DFT results

PBEsol predicts that TaNbC2 [R-3m] (+2.25% biaxial strain in the (0001) plane) has an average volume per atom of 11.3 Å³/atom.

Experiment gives unstrained CsLaNb2O7 (P4/mmm) a volume of 15.49 Å³/atom (296 K, diffraction). PBE predicts that Dion–Jacobson layered perovskite CsLaNb2O7 (uniaxial [100] strain of +1%) has an average volume per atom of 16.2 Å³/atom.

MACE-MPA-0 (machine-learned potential) gives Na4Au3 [Cmmm] an average volume per atom of 22.2 Å³/atom.

PET-OMAD-S (machine-learned potential) predicts that ordered Mg0.5Zn0.5O [R3m] (-1.5% biaxial strain parallel to (10-10)) has an average volume per atom of 11.7 Å³/atom.

MACE-MPA-0+D3(BJ) (machine-learned potential) predicts that Bi2FeAlO6 [R3] has an average volume per atom of 12.0 Å³/atom.

PBE+U gives ordered Mg0.5Zn0.5CrO3 [R3] an average volume per atom of 10.3 Å³/atom.

WC gives Si3Ge2Sn [P3m1] an average volume per atom of 23.1 Å³/atom.

LDA predicts that PbGeO2 [P4/nmm] has an average volume per atom of 16.1 Å³/atom.

r2SCAN+rVV10 predicts that TaOs2Al [Fm-3m] has an average volume per atom of 14.8 Å³/atom.

PBE predicts that PtSb4 [Ccce] has an average volume per atom of 26.4 Å³/atom.

PET-MAD-S 1.6 (machine-learned potential) predicts that Al2GaP3 [Imm2] has an average volume per atom of 20.4 Å³/atom.

PBE gives CuAl3 [R-3m] (+1% biaxial strain parallel to (11-20)) an average volume per atom of 15.3 Å³/atom.

Measurements on Pt (Fm-3m) find a volume of 15.09 Å³/atom (diffraction). PBEsol predicts that face-centered cubic platinum has an average volume per atom of 15.0 Å³/atom.

PET-MAD-S 1.6+D3(BJ) (machine-learned potential) gives ordered Bi2S1.5Te1.5 [R3m] (uniaxial [1-100] strain of +1%) an average volume per atom of 30.1 Å³/atom.

SevenNet-0 (machine-learned potential) predicts that ordered Hf0.25Zr0.75C [Pm-3m] (uniaxial [111] strain of +1%) has an average volume per atom of 13.1 Å³/atom.

Measurements on unstrained Pt3Te4 (R-3m) find a volume of 23.21 Å³/atom (diffraction). PBE+D3(BJ) gives mitrofanovite Pt3Te4 [R-3m] (+0.8% biaxial strain parallel to (0001)) an average volume per atom of 23.2 Å³/atom.